Simulation summary

| crystal | symmetry | experimental value | functional | volume [Å³ per atom] |
|---|---|---|---|---|
| Sm2O3 | C2/m | volume 14.97 Å³/atom (diffraction) | r²SCAN | 14.9 |